First-principles data

When calcium silver zinc phosphide (Ca₃Ag₂Zn₂P₄) (P-3m1, no. 164) is calculated with PET-OMat-S (machine-learned potential), the min. optical phonon freq. at Γ (imag. as negative) is 54.94 cm-1. When the Nb-Ir-Co compound NbIrCo (P6₃/mmc, no. 194) is calculated with BEEF-vdW, the stiffness matrix element C33 is 474.4 GPa, the stiffness matrix element C44 is 94.06 GPa, the Poisson's ratio (Hill) is 0.307, the longitudinal wave speed c_L in a polycrystal is 5.485 km s⁻¹, the S-wave velocity of the polycrystalline material is 2.897 km s⁻¹ and the θ_D from elastic constants is 398.4 K. We ran LDA on TiGaBr6 (R-3) and found that its volume is 24.7 Å^3/atom. We ran SevenNet-0 (machine-learned potential) on lead tin cadmium telluride (Pb₂SnCdTe₄) (R-3m, no. 166) and found that its min. optical phonon freq. at Γ (imag. as negative) is 32.14 cm-1. We ran OFR2 on yttrium carbide (Y₃C₂) (R-3m, no. 166) and found that its near-Fermi-level density of states (DOS, window half-width ≈ 0.2 eV) is 0.330 states/eV per atom. When barium magnesium nickel phosphide (BaMgNi₅P₂) (P4/mmm, no. 123) is calculated with r2SCAN, the near-Fermi-level density of states (DOS, window half-width ≈ 0.2 eV) is 0.627 states/eV per atom. When tetragonal CHN (I4mm, no. 107) (under 2 GPa pressure) is calculated with LDA (remark: without LO-TO splitting), the highest optical phonon frequency at Γ is 2855 cm-1. We ran HSE06 on Ga₃N₂P (R32, no. 155) (in the unit cell of Ga₃N₂As) and found that its computed VBM–CBM gap is 2.87 eV. We ran PBEsol on ordered GaP₀.₅As₀.₅ (Cm, no. 8) and found that its computed minimum direct band gap is 1.056 eV. Experimentally, GaP0.5As0.5 (alloy, F-43m) has a smallest direct gap of 2.04 eV (polycrystal, 1e+17 carriers per cm³, 300 K, electroreflectance). We ran r²SCAN+rVV10 on cesium thallium chromium fluoride (Cs₂TlCrF₆) (Fm-3m, no. 225) and found that its volume is 18.8 Å^3/atom. When strontium tantalum oxide (SrTaO₃) (Pm-3m, no. 221) (in the unit cell of SrVO₃) is calculated with HSE06, the near-Fermi-level density of states (DOS, window half-width ≈ 0.2 eV) is 0.150 states/eV per atom. When LaAgGe2Al (I-4m2) is calculated with PBEsol, the E_form is -0.50 eV atom⁻¹. When C₂₃H₂₅NO₄ (P-1, no. 2) (under 2 GPa pressure) is calculated with PET-MAD-S 1.6+D3(BJ) (machine-learned potential), the volume is 8.2 Å^3/atom. Experiment gives C23H25NO4 (P-1) at ambient pressure a volume of 9.66 Å³/atom (173 K, diffraction). When BeCd3Te3S (R3m) is calculated with HSE06, the m_e* is 0.15 m_e. We ran MACE-MPA-0 (machine-learned potential) on calcium palladium oxide (CaPdO₃) (P6₃mc, no. 186) and found that its E_form is -1.45 eV atom⁻¹. We ran r2SCAN on In₂Ni₃Se₂ shandite and found that its volume is 17.2 Å^3/atom.